With r2SCAN, we obtain for Cu2 Ge1 S4 Zn1 [P4̄2m] (same cell size and shape as Cu₂ZnSnS₄) an average nearest-neighbor distance ⟨d_NN⟩ of 2.325 Å and a mean Ge-site bond distance (CN = 4) of 2.306 Å.
Calculations on In2Al3PAs4 [Imm2] (+3% biaxial strain in the (001) plane) with PBEsol yield a softest optical mode frequency at q = 0 (negative if unstable) of 50.46 cm⁻¹.
Calculations on Sc2In2Al3N7 [Cm] (-2.4% uniaxial strain along [010]) with DD-RSH-CAM yield a calculated energy gap of 3.42 eV.
Calculations on Ga2 Hf2 O7 [C2/m] with HSE06 yield a calculated energy gap of 4.56 eV.
With r2SCAN, we obtain for In1 O6 Sc2 Ti1 [R3] an atomic volume of 11.8 Å³ per atom.
Calculations on MoP2 [Cmc21] (at 9 GPa) with PBEsol+DMFT yield a largest screened d-shell local moment in the paramagnetic phase of 0.051 μB, a maximum equal-time d-shell moment of 1.694 μB and a m*/m_band of 1.073.
Calculations on Al4 Co5 [I4/mmm] (-3% (001) biaxial strain) with MACE-MPA-0 (machine-learned potential) yield an E(ε) − E(0) of 14.96 meV/atom and a direction-averaged in-plane stress σ_ip (positive for tension) of -6.890 GPa.
Calculations on Au2 Ca1 La1 Pb2 [P3̄m1] with PBEsol (remark: without LO-TO splitting) yield a highest optical phonon frequency at Γ of 190 cm⁻¹.
Calculations on Fe1 P2 W1 [P6̄m2] with PBEsol yield an E_form of -0.51 eV/atom.
With HSE06, we obtain for HAlTeO5 [C2/c] a calculated energy gap of 3.63 eV.
With v2-sregTM, we obtain for Au1 Ba1 Ge1 Zn2 [I4mm] an electronic density of states near the Fermi level (within about 0.2 eV) of 0.358 states/eV per atom.
With HSE06, we obtain for Ag1 Al1 Se2 [P4̄m2] (-1.5% (001) biaxial strain) a calculated lowest direct band-gap energy E_dir of 1.891 eV, an optical transition energy (median) of 6.695 eV, an E(ε) − E(0) of 2.369 meV/atom and a direction-averaged in-plane stress σ_ip (positive for tension) of -1.062 GPa. When unstrained Ag1 Al1 Se2 (I-42d) is measured, the band gap is 2.7 eV (powder, diffuse reflectance).
With vdW-DF2, we obtain for Al2 Hf2 Ni3 Pd1 [P3m1] (-1.5% [112̄0] uniaxial strain) a calculated energy gap of 0.00 eV.
With r2SCAN, we obtain for Ag1 Ga1 Ni1 Sc1 [P6₃mc] an atomic volume of 16.3 Å³ per atom.
With LDA, we obtain for Co1 V1 [Pm3̄m] (+1% strain along [110], no Poisson relaxation) an electronic density of states near the Fermi level (within about 0.2 eV) of 1.514 states/eV per atom, a Fermi velocity averaged over the Fermi surface of 2.318 10⁵ m/s, a spin polarization ratio near the Fermi energy of 28.87 %, a largest atomic spin magnetic moment of 0.997 μB, a magnetocrystalline anisotropy energy (positive for an easy axis) of 0.000 meV/atom and a magnetocrystalline anisotropy energy density (positive for an easy axis) of 0.002 MJ/m³.
With rev-vdW-DF2, we obtain for S6 Sn1 Ti1 Zr1 [R3] an E_form of -1.16 eV/atom.
With optB86b-vdW, we obtain for Ca1 H6 Lu1 Na1 [P6̄] (+1.6% (112̄0) biaxial strain) an atomic volume of 10.9 Å³ per atom.
With PBEsol, we obtain for Au1 Ni3 Sn2 [P6₃/mmc] (-0.75% (0001) biaxial strain) an atomic volume of 16.1 Å³ per atom.
Calculations on C [R3̄m] (-0.5% [0001] uniaxial strain) with GFN1-xTB (tight binding) yield an atomic volume of 8.6 Å³ per atom. When unstrained C (Fd-3m) is measured, the volume is 5.67 Å³/atom (diffraction).
With PBEsol, we obtain for Co1 Mo1 Ti1 W1 [Imm2] (same cell size and shape as TiNbMoCo) a Poisson's ratio (Voigt–Reuss–Hill average) of 0.343, a longitudinal acoustic velocity (polycrystalline average) of 5.041 km/s, a polycrystalline shear wave velocity of 2.464 km/s and an elastic-constant Debye temperature T_D of 336.7 K.
With r2SCAN, we obtain for BaAl2SnO6 [P4/mmm] an E_form of -2.50 eV/atom.
With G0W0+BSE, we obtain for C₆H₃Cl₃ [C2/c] (-1.6% (001) biaxial strain) an E_b (lowest direct exciton) of 1.824 eV and a RI at 589 nm (incl. excitons) of 1.764.
Calculations on Au1 Cu2 Sn4 [R3̄m] with r2SCAN yield a unit-cell edge length a of 4.371 Å, a unit cell dimension c of 26.96 Å, a theoretical density of 8.921 g/cm³ and an average nearest-neighbor distance ⟨d_NN⟩ of 2.718 Å.
With MACE-MPA-0 (machine-learned potential), we obtain for Mn1 P1 Sr1 [P4/nmm] an atomic volume of 22.3 Å³ per atom.
With BEEF-vdW, we obtain for CO [Pnma] (at 0.5 GPa) an atomic volume of 20.9 Å³ per atom.
With PBEsol, we obtain for Cu1 O8 P2 Zn2 [P1̄] (-2.4% (100) biaxial strain) a net magnetization of 0.08 μ_B/atom.
With HSE12s, we obtain for anti-ThCr2Si2-type Gd₂BiO₂ (+1% (001) biaxial strain) a calculated energy gap of 0.00 eV.
With r2SCAN+rVV10, we obtain for C26H18N4Ni [Cmc21] (at 1.5 GPa) (remark: doubtful) a m_e* of 2.08 m_e.
With r2SCAN, we obtain for Al2 Fe1 O1 Ti4 [P3̄m1] an electronic density of states near the Fermi level (within about 0.2 eV) of 0.717 states/eV per atom, a spin polarization ratio near the Fermi energy of 9.47 % and a largest atomic spin magnetic moment of 2.037 μB.
Calculations on Ca2Ti2O5 [P4/mmm] with vdW-DF3-opt2 yield an electronic density of states near the Fermi level (within about 0.2 eV) of 0.358 states/eV per atom.
Calculations on P2-NaCoO₂ with HSE06 (remark: doubtful: it includes the strain energy of another functional's geometry) yield an E_form of -1.56 eV/atom.
With HSE06, we obtain for Pt3 S1 Se3 Te2 [Cm] an electronic density of states near the Fermi level (within about 0.2 eV) of 0.116 states/eV per atom.